First-principles data

compound & theory & volume [Å³ per atom] & measured \\
\hline
cotunnite SrF$_2$ & SevenNet-0 (machine-learned potential) & 15.4 & SrF2 (Fm-3m): volume = 15.54 Å³/atom (diffraction) \\